DFT results

trigonal FeSc2O4(OH) (P3m1) was studied in r2SCAN+rVV10, where its formation energy from the elements equals -2.8 eV atom⁻¹.

tetragonal Pt8Pb (I4/mmm) was studied in GGA-PBE, where its formation energy from the elements equals 0.0 eV atom⁻¹.

CrRh3 (P63/mmc) was studied in r²SCAN, where its formation energy from the elements equals -0.1 eV atom⁻¹.

Pb2IClF2 (P4mm) was studied in r2SCANh, where its formation energy from the elements equals -1.8 eV atom⁻¹.

Within r2SCAN+rVV10, Zr3Te3SeS (R-3m) is found to have a formation energy from the elements of -1.3 eV atom⁻¹.

tetragonal Co2Si3 (P-4c2) was studied in DFT-LDA, where its formation energy from the elements equals -0.5 eV atom⁻¹.

Within r2SCANh, half-Heusler LiMgSb (F-43m) is found to have a formation energy from the elements of -0.5 eV atom⁻¹.

hexagonal FeB2 (P6/mmm) was studied in r²SCAN, where its formation energy from the elements equals 0.0 eV atom⁻¹.

paraelectric hexagonal LuFeO3 was studied in r2SCAN+rVV10, where its formation energy from the elements equals -2.8 eV atom⁻¹.

Al(OH)2F (P21/c) was studied in r2SCAN+rVV10, where its formation energy from the elements equals -2.4 eV atom⁻¹.

rhombohedral CsNaGa2H8 (R-3) was studied in r²SCAN, where its formation energy from the elements equals -0.2 eV atom⁻¹.

orthorhombic ZrCrP (Pnma) was studied in GGA-PBE, where its formation energy from the elements equals -0.9 eV atom⁻¹.

monoclinic AgRuF8 (C2) was studied in GGA-PBE, where its formation energy from the elements equals -1.4 eV atom⁻¹.

Within r²SCAN, orthorhombic Na2Zn2TeO6 (C2221) is found to have a formation energy from the elements of -1.6 eV atom⁻¹.

Within GGA-PBE, tetragonal PrCo2Ge2 (I4/mmm) is found to have a formation energy from the elements of -0.6 eV atom⁻¹.

Within r²SCAN, tetragonal Li4Cd6Se5S3 (P-4m2) is found to have a formation energy from the elements of -1.0 eV atom⁻¹.

Within GGA-PBE, La2O2Se (P-3m1) is found to have a formation energy from the elements of -3.1 eV atom⁻¹.

rhombohedral Ba3SrHfSb2Se3 (R3m) was studied in HSE, where its formation energy from the elements equals -1.7 eV atom⁻¹.

Within r2SCAN+rVV10, hexagonal Cs3AgTe (P63/mmc) is found to have a formation energy from the elements of -0.4 eV atom⁻¹.

UPdSb2 (P4/nmm) was studied in r²SCAN, where its formation energy from the elements equals -0.6 eV atom⁻¹.

Na4Fe2ZnP4 (I-42m) was studied in r²SCAN, where its formation energy from the elements equals -0.4 eV atom⁻¹.

Measurements on LaCoO3 (R-3c) find a formation enthalpy of -1232 kJ/mol (powder, 298.15 K, acid solution calorimetry). orthorhombic LaCoO3 (Pnma) was studied in r2SCAN+U, where its formation energy from the elements equals -2.5 eV atom⁻¹.

Within GGA-PBE, TaPt2 (Cmcm) is found to have a formation energy from the elements of -0.8 eV atom⁻¹.

Within r²SCAN, tetragonal Cu3FeS4 (I-42m) is found to have a formation energy from the elements of -0.4 eV atom⁻¹.

In the lab, NiS (α) shows a formation enthalpy of -0.425 eV/atom. tetragonal NiS (P42/m) was studied in GGA-PBE, where its formation energy from the elements equals -0.3 eV atom⁻¹.

Experimentally, KTaO3 (perovskite, Pm-3m) has a formation enthalpy of -1408 kJ/mol, or -2.919 eV/atom (powder, calorimetry). monoclinic KTaO3 (C2/m) was studied in r²SCAN, where its formation energy from the elements equals -2.9 eV atom⁻¹.

NiMnAl2O6 (R-3) was studied in r2SCAN+U, where its formation energy from the elements equals -2.5 eV atom⁻¹.

tetragonal Cs3MnH5 (I4/mcm) was studied in r²SCAN, where its formation energy from the elements equals -0.3 eV atom⁻¹.

Within r²SCAN, hexagonal BaRh3In2 (P6mm) (no spin) is found to have a formation energy from the elements of -0.4 eV atom⁻¹.

Within r²SCAN, monoclinic LaCoOs3B4 (P2) is found to have a formation energy from the elements of -0.4 eV atom⁻¹.

rhombohedral TaVC2 (R-3m) was studied in r2SCAN+rVV10, where its formation energy from the elements equals -0.6 eV atom⁻¹.

Co4AlSi3 (R3) was studied in GGA-PBE, where its formation energy from the elements equals -0.6 eV atom⁻¹.